Task: estimate the PET-OMat-S (machine-learned potential) result for Al2AsSb (space group P-4m2).
Answer: bulk elastic modulus 57 GPa

Task: estimate the PBEsol result for Nb (space group Im-3m).
Answer: bulk elastic modulus 184 GPa
As measured, it has a bulk modulus of 170.2 GPa (300 K).

Task: estimate the PBEsol result for NaH (space group Fm-3m).
Answer: bulk elastic modulus 24 GPa
Experimentally, it has a bulk modulus of 19.4 GPa (powder, high-pressure X-ray diffraction).

Q: What does PET-OMAD-S (machine-learned potential) give for tetragonal GeSi7 (space group P-4m2)?
A: The bulk elastic modulus is 85 GPa.

Q: What does PET-OMAD-S (machine-learned potential) give for hexagonal HfWAlC (space group P-6m2)?
A: The bulk elastic modulus is 170 GPa.

Q: What does PET-OMAD-S (machine-learned potential) give for Al3GaP4 (space group P-43m)?
A: The bulk elastic modulus is 82 GPa.

Q: What does PBEsol give for PtK2 (space group Fm-3m)?
A: The bulk elastic modulus is 17 GPa.

Task: estimate the PET-OMAD-S (machine-learned potential) result for C15 NaPt2 (space group Fd-3m).
Answer: bulk elastic modulus 138 GPa

Task: estimate the PBEsol result for cubic AlB3N4 (space group P-43m) (+3.38% shear strain between [110] and [001]).
Answer: bulk elastic modulus 314 GPa

Task: estimate the r2SCAN result for orthorhombic W2AgPt (space group Pmm2).
Answer: bulk elastic modulus 261 GPa

Task: estimate the LDA result for fcc Al.
Answer: bulk elastic modulus 85 GPa
Experiment gives it a bulk modulus of 75 GPa (293 K).

Q: What does PBE give for hexagonal BaAlGa (space group P-6m2)?
A: The bulk elastic modulus is 36 GPa.

Q: What does PBEsol give for rhombohedral YHf2B6 (space group R-3m)?
A: The bulk elastic modulus is 232 GPa.

Task: estimate the PET-OMAD-S (machine-learned potential) result for luzonite-type InGa3P4.
Answer: bulk elastic modulus 75 GPa

Task: estimate the PBE result for Cs4I3Cl (space group Im-3m).
Answer: bulk elastic modulus 15 GPa

Q: What does PBEsol give for B3 AlAs (+1.5% uniaxial strain along [110])?
A: The bulk elastic modulus is 70 GPa.
Experimentally, unstrained AlAs (zincblende, F-43m) has a bulk modulus of 77 GPa.

Task: estimate the PBEsol result for cubic Li4BrCl3 (space group Pm-3m).
Answer: bulk elastic modulus 33 GPa

Q: What does PBEsol give for face-centered cubic Sr?
A: The bulk elastic modulus is 13 GPa.
As measured, it has a bulk modulus of 11.83 GPa (isothermal, piston-cylinder compression).

Q: What does PET-OMAD-S (machine-learned potential) give for trigonal Cs3Br2Cl (space group P-3m1)?
A: The bulk elastic modulus is 16 GPa.

Q: What does PBEsol give for cubic Li3Au (space group Fm-3m)?
A: The bulk elastic modulus is 37 GPa.

Q: What does PET-OMAD-S (machine-learned potential) give for Mg3PbS4 (space group Pm-3m)?
A: The bulk elastic modulus is 67 GPa.

Task: estimate the PET-OMAD-S (machine-learned potential) result for antifluorite Na2O (at 5 GPa).
Answer: bulk elastic modulus 68 GPa
When Na2O (Fm-3m) at ambient pressure is measured, the bulk modulus is 55.6 GPa (synchrotron powder X-ray diffraction in a diamond anvil cell).

Q: What does PBEsol give for cubic BaSnO3 (at 5 GPa)?
A: The bulk elastic modulus is 176 GPa.
In experiments on BaSnO3 (cubic, Pm-3m) at ambient pressure, the bulk modulus is 146 GPa (ceramic).

Task: estimate the PBEsol result for cubic TiSiO4 (space group F-43m).
Answer: bulk elastic modulus 116 GPa